DFT results

formula  space group  system  experimental value  method  remark  result
W2Mo3S2Se8  -  two-dimensional (2D) nanosheet  -  DFT-PBEsol  -  calculated largest energy gap near the Fermi level 1.612 eV; calculated highest occupied to lowest unoccupied eigenvalue gap 1.612 eV
CaBiO3  R3  Na substituting for Ca (site 2 of 2), 12.5% Na  -  DFT-HSE06  -  calculated largest energy gap near the Fermi level 2.303 eV; total spin moment ms of the cell 1 μB; highest spin moment of any atom 0.071 μB
RbScSe2O6  No. 186  neutral vacancy on the O sublattice (V_{O}) (3-fold site), 40-atom simulation cell  undoped RbScSe2O6 (P63mc): optical gap = 4.9 eV (298 K, UV-vis diffuse reflectance)  DFT-HSE06  -  calculated largest energy gap near the Fermi level 3.413 eV; calculated highest occupied to lowest unoccupied eigenvalue gap 3.413 eV
V2Te9  No. 15  -  -  r²SCAN+D3(BJ)-ATM  doubtful: a missing or small moment may come from starting with too little spin, or none  calculated largest energy gap near the Fermi level 0.300 eV; calculated highest occupied to lowest unoccupied eigenvalue gap 0.300 eV